First-principles data

Q: What does DFT (PBEsol) give for the (110) surface of Ni2AuCu (P4mm) (5.7 Å film)?
A: The electronic density of states near the Fermi level (within about 0.2 eV) is 1.343 states/eV per atom, the spin polarization near the Fermi level is -73.11 % and the maximum atom-resolved spin moment is 0.622 μB.

Q: What does DFT (PBEsol) give for a Ca₃Mg₄(110) slab (I4/mmm, no. 139) (7.9 Å thick layer) (remark: doubtful)?
A: The electronic density of states near the Fermi level (within about 0.2 eV) is 0.852 states/eV per atom.

Task: estimate the r2SCAN meta-GGA result for a TiCu₂Ga(110) slab (Fm3̄m, no. 225) (6.3 Å thick layer).
Answer: electronic density of states near the Fermi level (within about 0.2 eV) 0.719 states/eV per atom

Task: estimate the r2SCAN meta-GGA result for a CeOsSi₃(100) slab (I4mm, no. 107) (6.2 Å thick layer).
Answer: electronic density of states near the Fermi level (within about 0.2 eV) 1.170 states/eV per atom

Task: estimate the HSE06 hybrid DFT result for a Sc₂Ti₂Ge₂N(100) slab (I4/mmm, no. 139) (6.0 Å thick layer).
Answer: electronic density of states near the Fermi level (within about 0.2 eV) 0.549 states/eV per atom

Task: estimate the DFT (PBEsol) result for a Ta₄N₅(100) slab (I4/m, no. 87) (10.2 Å thick layer).
Answer: electronic density of states near the Fermi level (within about 0.2 eV) 0.266 states/eV per atom

Q: What does DFT (PBEsol) give for Mg₃Pd₂In (P4/mmm, no. 123)?
A: The electronic density of states near the Fermi level (within about 0.2 eV) is 0.327 states/eV per atom.

Q: What does r2SCAN meta-GGA give for a SrCaAuAg(110) slab (F4̄3m, no. 216) (7.9 Å thick layer)?
A: The electronic density of states near the Fermi level (within about 0.2 eV) is 0.664 states/eV per atom.

Q: What does r2SCAN meta-GGA give for a (001) film of elemental rubidium (thickness ≈ 11 Å, In substituted for the outermost Rb) (remark: doubtful)?
A: The electronic density of states near the Fermi level (within about 0.2 eV) is 0.976 states/eV per atom.

Task: estimate the v2-sregTM result for W3Si4 (I4/mmm).
Answer: electronic density of states near the Fermi level (within about 0.2 eV) 0.172 states/eV per atom

Q: What does MS0 give for a Rh₄Ni(001) slab (Immm, no. 71) (19.7 Å thick layer)?
A: The electronic density of states near the Fermi level (within about 0.2 eV) is 1.524 states/eV per atom.

Q: What does HSE06 hybrid DFT give for a LaZr₈(001) slab (I4/mmm, no. 139) (4.5 Å thick layer) (remark: doubtful)?
A: The electronic density of states near the Fermi level (within about 0.2 eV) is 0.921 states/eV per atom.

Task: estimate the r2SCAN+D3(BJ) result for a sheet of TaWS₃Se (Pm, no. 6) (1 monolayer).
Answer: electronic density of states near the Fermi level (within about 0.2 eV) 0.353 states/eV per atom

Q: What does r2SCAN meta-GGA give for PrRuGe (P4/nmm)?
A: The electronic density of states near the Fermi level (within about 0.2 eV) is 1.014 states/eV per atom, the spin polarization near the Fermi level is 45.86 % and the maximum atom-resolved spin moment is 2.156 μB.
In the lab, it shows an ordered moment of 2.39 μB (for Pr, by neutron diffraction).

Task: estimate the DFT-LDA result for a BaIrGa₂(112̄0) slab (R3̄m, no. 166) (8.6 Å thick layer).
Answer: electronic density of states near the Fermi level (within about 0.2 eV) 0.769 states/eV per atom

Task: estimate the HSE03 result for a (101) film of Ta₃WRu₂ (roughly 9 Å in thickness, a {310} face of the cubic parent, outermost ruthenium substituted with copper).
Answer: electronic density of states near the Fermi level (within about 0.2 eV) 0.607 states/eV per atom

Task: estimate the DFT (PBEsol) result for a KRh₂P₂(100) slab (I4/mmm, no. 139) (5.8 Å thick layer).
Answer: electronic density of states near the Fermi level (within about 0.2 eV) 0.733 states/eV per atom

Task: estimate the WC result for an AuAgSn₂(010) slab (P2₁/m, no. 11) (4.3 Å thick layer).
Answer: electronic density of states near the Fermi level (within about 0.2 eV) 0.458 states/eV per atom

Q: What does HSE06 hybrid DFT give for a PdAuAl₄(101) slab (P4/mmm, no. 123) (3.4 Å thick layer) (remark: doubtful)?
A: The electronic density of states near the Fermi level (within about 0.2 eV) is 0.329 states/eV per atom.

Task: estimate the DFT-LDA result for the (110) surface of ScAgZnAl (F-43m) (9.1 Å film).
Answer: electronic density of states near the Fermi level (within about 0.2 eV) 0.499 states/eV per atom

Q: What does HISS give for a BaCu₂Sb₂(100) slab (P4/nmm, no. 129) (9.3 Å thick layer)?
A: The electronic density of states near the Fermi level (within about 0.2 eV) is 0.349 states/eV per atom.

Q: What does r2SCAN meta-GGA give for a Ti₄Co₃Pd(112̄0) slab (R3̄m, no. 166) (10.6 Å thick layer) (remark: doubtful)?
A: The electronic density of states near the Fermi level (within about 0.2 eV) is 0.807 states/eV per atom, the spin polarization near the Fermi level is 7.24 % and the maximum atom-resolved spin moment is 1.564 μB.

Q: What does r2SCAN-L give for a LaYNiCu(110) slab (Amm2, no. 38) (8.5 Å thick layer)?
A: The electronic density of states near the Fermi level (within about 0.2 eV) is 1.081 states/eV per atom.

Task: estimate the HISS result for an Y₂Pd₂In(100) slab (P4/mbm, no. 127) (11.5 Å thick layer) (remark: doubtful).
Answer: electronic density of states near the Fermi level (within about 0.2 eV) 0.439 states/eV per atom

Q: What does r2SCAN meta-GGA give for the (0001) surface of Cr3N2 (R-3c) (4.7 Å film)?
A: The electronic density of states near the Fermi level (within about 0.2 eV) is 0.749 states/eV per atom.

Q: What does HSE06 hybrid DFT give for a (11-20) film of CsPtF₆ (film thickness ~8 Å, plane indexed on the ordered lattice, Cl replacing the outermost F atoms)?
A: The electronic density of states near the Fermi level (within about 0.2 eV) is 0.481 states/eV per atom.

Q: What does r2SCAN+rVV10 give for Hf2VS4Se2 (C2/m)?
A: The electronic density of states near the Fermi level (within about 0.2 eV) is 0.218 states/eV per atom, the spin polarization near the Fermi level is 73.88 % and the maximum atom-resolved spin moment is 1.178 μB.

Task: estimate the r2SCAN meta-GGA result for Hf₂Mo₂C₃ (C2/m, no. 12).
Answer: electronic density of states near the Fermi level (within about 0.2 eV) 0.400 states/eV per atom

Task: estimate the r2SCAN+SOC result for the (001) surface of Fe4Pt3Pd2 (C2/m) (7.7 Å film).
Answer: electronic density of states near the Fermi level (within about 0.2 eV) 0.622 states/eV per atom, maximum atom-resolved spin moment 3.413 μB and maximum magnitude of the site-projected orbital moment 0.126 μB

Task: estimate the r2SCAN meta-GGA result for a MoNiAs(101̄0) slab (P6̄2m, no. 189) (10.3 Å thick layer).
Answer: electronic density of states near the Fermi level (within about 0.2 eV) 0.708 states/eV per atom

Task: estimate the r2SCAN meta-GGA result for a RhPt₂B(100) slab (Pmmn, no. 59) (4.2 Å thick layer).
Answer: electronic density of states near the Fermi level (within about 0.2 eV) 1.137 states/eV per atom

Q: What does r2SCAN+SOC give for a Ta₃Nb₂Au(101) slab (P4/mmm, no. 123) (12.6 Å thick layer)?
A: The electronic density of states near the Fermi level (within about 0.2 eV) is 0.933 states/eV per atom.